Crystal, Space group, Case, measured, Functional, Remark, Result
LiPd2, Fd-3m, -, -, SevenNet-0 (machine-learned potential), -, average volume per atom 17.3 Å³ per atom
L10 NiPt, P4/mmm, "+2.4% (100) biaxial strain, out-of-plane dimension fixed", "unstrained Ni0.5Pt0.5 (alloy, Fm-3m): ordered moment = 0.28 μB (for Ni, magnetic diffuse neutron scattering)", GGA-PBEsol, -, "near-Fermi-level density of states (DOS, window half-width ≈ 0.2 eV) 1.558 states/eV per atom; mean Fermi velocity ⟨vF⟩ 3.067 10⁵ m/s; spin polarization near the Fermi level -53.26 %; largest local magnetic moment (spin contribution) 0.734 Bohr magnetons; strain-induced change in total energy 24.33 meV atom⁻¹; average in-plane stress (σxx + σyy)/2 (tensile > 0) 11.81 GPa"
CaIrO3 (calcium iridate), P6322, (0001)-plane biaxial strain: +1.5%, unstrained CaIrO3 (Cmcm): volume = 11.34 Å³/atom (diffraction), CHGNet 0.3.0 (machine-learned potential), -, average volume per atom 14.1 Å³ per atom
Ba3SrNb2O9, P-3m1, -, Ba3SrNb2O9 (P63/mmc): volume = 16.33 Å³/atom (diffraction), r²SCAN, -, average volume per atom 15.7 Å³ per atom
HfMnSb, P4/nmm, -, -, GGA-PBEsol, -, average volume per atom 18.1 Å³ per atom
Mn5Ga2Ge, I-4m2, -, -, MACE-MPA-0 (machine-learned potential), not the ground state, average volume per atom 13.1 Å³ per atom
SeO2, Pmc21, -, SeO2 (P42/mbc): refractive index = 1.76 (at 589 nm), r²SCAN+D3(BJ), -, energy at which optical absorption first reaches 10 per micrometre 4.460 eV; R(589 nm) 13.64 %; index of refraction at 589 nm 2.171; imaginary refractive index (589 nm) 0.000; index of refraction at 193 nm 2.264; imaginary refractive index (193 nm) 1.368
TaRh, Pm-3m, at the lattice parameters of ScRh, -, MGGAC, -, R(589 nm) 30.48 %; index of refraction at 589 nm 2.035; imaginary refractive index (589 nm) 1.581; index of refraction at 193 nm 1.073; imaginary refractive index (193 nm) 2.878
LaGa6Al, P4/mmm, -, -, OFR2, doubtful, "near-Fermi-level density of states (DOS, window half-width ≈ 0.2 eV) 0.375 states/eV per atom"
Mg2Zn3S4Se, Imm2, -, -, PET-OMAD-S (machine-learned potential), without LO-TO splitting, highest optical phonon frequency at Γ 404 1/cm
Cu3CS4, I-42m, [001] axis strained uniaxially by -1%, -, GGA-PBEsol, -, average volume per atom 14.9 Å³ per atom
IrCr2BiO8, Cmmm, -, -, MVS, doubtful, "near-Fermi-level density of states (DOS, window half-width ≈ 0.4 eV) 0.225 states/eV per atom; spin polarization near the Fermi level 88.84 %; largest local magnetic moment (spin contribution) 2.679 Bohr magnetons"
Ag3PS4 (silver thiophosphate), P-43m, -, Ag3PS4 (Pmn21): volume = 21.32 Å³/atom (diffraction), r²SCAN, -, average volume per atom 21.7 Å³ per atom
NiIr2Cu21, P2/m, -, -, PET-OMat-S (machine-learned potential), without LO-TO splitting, highest optical phonon frequency at Γ 245 1/cm
Sb2O5 (antimony pentoxide), Pbam, -, -, GGA-PBEsol, -, "near-Fermi-level density of states (DOS, window half-width ≈ 0.4 eV) 0.112 states/eV per atom; ΔE relative to C2/c 78.00 meV atom⁻¹"
zinc-blende gallium nitride, -, [110] axis strained uniaxially by +0.8%, unstrained GaN (P63mc): volume = 11.52 Å³/atom (diffraction), GGA-PBEsol, -, average volume per atom 11.4 Å³ per atom
AgCu3Al3, R3m, -, -, SevenNet-l3i5 (machine-learned potential), without LO-TO splitting, highest optical phonon frequency at Γ 331 1/cm
MgSiO3 (magnesium metasilicate), P21/c, (100)-plane biaxial strain: +2%, -, DFT-LDA, -, mh* (harmonic average over directions) 5.573 mₑ
C10H24N2NiO6, C2, external pressure of 3 GPa, -, HISS, -, largest local magnetic moment (spin contribution) 1.756 Bohr magnetons
Pt3HgIn2, P4/mmm, (001)-plane biaxial strain: +4.5%, -, GGA-PBEsol, -, "near-Fermi-level density of states (DOS, window half-width ≈ 0.2 eV) 0.422 states/eV per atom; average in-plane stress (σxx + σyy)/2 (tensile > 0) 0.213 GPa"
NiAg6, I4/mmm, -, -, HSE, -, "near-Fermi-level density of states (DOS, window half-width ≈ 0.2 eV) 0.269 states/eV per atom"
Nb3MoAl4, P-1, -, -, vdW-DF2, -, calculated band gap Eg 0.00 eV
Rb2K2Ag2AsP, P1, P1 atomic arrangement with 50% mixed pairs, -, GGA-PBEsol, -, formation energy from the elements -0.34 eV per atom
hexagonal tantalum diboride, -, -, -, DFT-LDA, -, "near-Fermi-level density of states (DOS, window half-width ≈ 0.2 eV) 0.320 states/eV per atom; mean Fermi velocity ⟨vF⟩ 9.024 10⁵ m/s"